DFT results

KSn2I5 [Fmmm], Al substituting for Sn, 1 in 8 by HSE12 => computed largest spacing between adjacent energy levels near the Fermi level 1.528 eV, computed energy gap between occupied and unoccupied states 1.528 eV, net spin magnetization integrated over the cell 1 μB, maximum site-projected spin moment 0.351 μB
Ni3AgSn2Bi [Cm], (010) surface, 8.3 Å film by r²SCAN => near-Fermi-level density of states (DOS, window half-width ≈ 0.2 eV) 0.606 states/eV per atom
BaSrMgPd intermetallic [#160], (112̄0) surface plane, thickness t = 4.6 Å by AM05 => computed electronic band gap 0.0 eV
Li4TeO5 [P-1] by HSE06 => lattice parameter along the a axis 5.105 Å, b-axis length 5.185 Å, lattice parameter c 7.727 Å [lab value: a = 5.175, b = 7.749, c = 5.098 Å (diffraction, on the paper's own axes)]
magnesium zinc selenide (MgZn₂Se₃) [#119], Cu on the Mg site, dopant: Cu, 20% by r²SCAN => lattice parameter along the a axis 4.036 Å, lattice parameter c 17.32 Å, mean dopant–neighbour distance over the 4 closest atoms 2.419 Å, relative change in volume per atom -1.568 %
Ti3NbC2N2 [R3m], (11-20) surface, 6.1 Å film by GGA-PBEsol => surface energy per unit area 3.3 J/m^2
Sc₄WRu₅ intermetallic [#123], (1 1 0) surface plane, thickness t = 8.9 Å by r²SCAN => near-Fermi-level density of states (DOS, window half-width ≈ 0.2 eV) 0.708 states/eV per atom
Ti₃In intermetallic [#221], neutral vacancy on the Ti sublattice, 32-site supercell by r²SCAN => average outward breathing displacement of the defect's nearest neighbours -0.002 Å, maximum displacement of a host atom from its unrelaxed position 0.058 Å
D024 TiPt₃ [#194] by MS-B86bl => near-Fermi-level density of states (DOS, window half-width ≈ 0.4 eV) 0.493 states/eV per atom
MnP-type WP [Pnma], (010) surface, 4.8 Å film by rMS-RPBEl => near-Fermi-level density of states (DOS, window half-width ≈ 0.2 eV) 0.527 states/eV per atom
Pd2Ni6N, (111) film, about 8 Å thick (on the ordered crystal's own axes) by r²SCAN => WF 5.2 eV
Mg₆Ir₂Rh intermetallic, (0001)-cut slab, roughly 8 angstroms thick, using the ordered phase's crystallographic axes, outermost magnesium atoms replaced by mercury by r²SCAN => WF 4.2 eV
MgRuGa intermetallic, (110)-cut slab, approx. thickness 14 Å, Sn instead of the outermost Ga by optB88-vdW => WF 4.2 eV
In₂GaP₂As [#119] by r²SCAN => cell volume per atom 25 A^3/atom
Nb4GaC2P [P-6m2] by v2-sregTM => computed electronic band gap 0.0 eV
MgScPtAu intermetallic [#216], (1 1 0) surface plane, thickness t = 11.5 Å by GGA-PBEsol => surface energy per unit area 1.3 J/m^2
TaCoNiAl intermetallic [#216], Zr on the Ta site, on 1 of 8 sublattice sites by r²SCAN => near-Fermi-level density of states (DOS, window half-width ≈ 0.4 eV) 0.586 states/eV per atom, spin polarization near the Fermi level -47.50 %, net spin magnetization integrated over the cell 12.49 μB, maximum site-projected spin moment 1.312 μB
Na₃GaF₆ (sodium hexafluorogallate) [#148], neutral F interstitial, 30-site supercell by r²SCAN+rVV10 => net spin magnetization integrated over the cell 1 μB, maximum site-projected spin moment 0.614 μB
Hf2TaS3Se3 [R3], sheet, 1 layer by r²SCAN+D3(BJ) => near-Fermi-level density of states (DOS, window half-width ≈ 0.2 eV) 0.434 states/eV per atom
titanium gallium nitride (Ti₆GaN) [#148] by GGA-PBEsol => bulk modulus B 138 GPa
Au₆CuIn₂ intermetallic [#136], (1 1 0) surface plane, thickness t = 12.5 Å by r²SCAN => WF 4.7 eV
Sc₂Ru₃Al intermetallic [#65], (0 1 0) surface plane, thickness t = 13.1 Å by HSE06 (remark: doubtful: it includes the strain energy of another functional's geometry) => surface energy per unit area 2.1 J/m^2
LiAlP₂S₆ [#15], two-dimensional crystal, 1-layer-thick film by LDA => computed electronic band gap 2.8 eV
NbMoS2Se2 [Imm2] by HSE06 => near-Fermi-level density of states (DOS, window half-width ≈ 0.4 eV) 0.265 states/eV per atom
copper tin antimonide (CuSnSb) [#156] by GGA-PBEsol => near-Fermi-level density of states (DOS, window half-width ≈ 0.4 eV) 0.455 states/eV per atom
Ag₄Ga₄TeSSe₆ [#1] by r²SCAN => near-Fermi-level density of states (DOS, window half-width ≈ 0.4 eV) 0.154 states/eV per atom
UHg2 [P6/mmm], (10-10) surface, 8.8 Å film by HSE06 (remark: doubtful: it includes the strain energy of another functional's geometry) => surface energy per unit area 0.9 J/m^2
A15 V₃Pd, Rh on the Pd site, on 1 of 8 sublattice sites by r²SCAN => lattice parameter along the a axis 4.776 Å, mean dopant–neighbour distance over the 12 closest atoms 2.650 Å, relative change in volume per atom -0.281 %
Sb₂Te₂Se₃ [#12] by SCAN+rVV10 (remark: doubtful: the cell and its end members may not have kept one structure) => excess enthalpy over a mechanical mixture of C2/m Sb₂Te₅ and C2/m Sb₂Se₅ 5.739 meV per atom
Al₂O₃ (alumina) [#15] by LDA => cell volume per atom 11 A^3/atom [lab value: Al2O3 (R-3c): volume = 8.47 Å³/atom (diffraction)]
Ga₃Al₅P₅Sb₃ [#25], B on the Al site (site 2 of 5), on 1 of 10 sublattice sites by PET-MAD-S 1.6 (machine-learned potential) => substitution energy 1.9 eV
copper zinc germanide (Cu₉Zn₂Ge) [#123], neutral B interstitial defect, 48-atom simulation cell, with respect to the elemental phases by HSE06 (remark: doubtful: it includes the strain energy of another functional's geometry) => ΔE_f 2.6 eV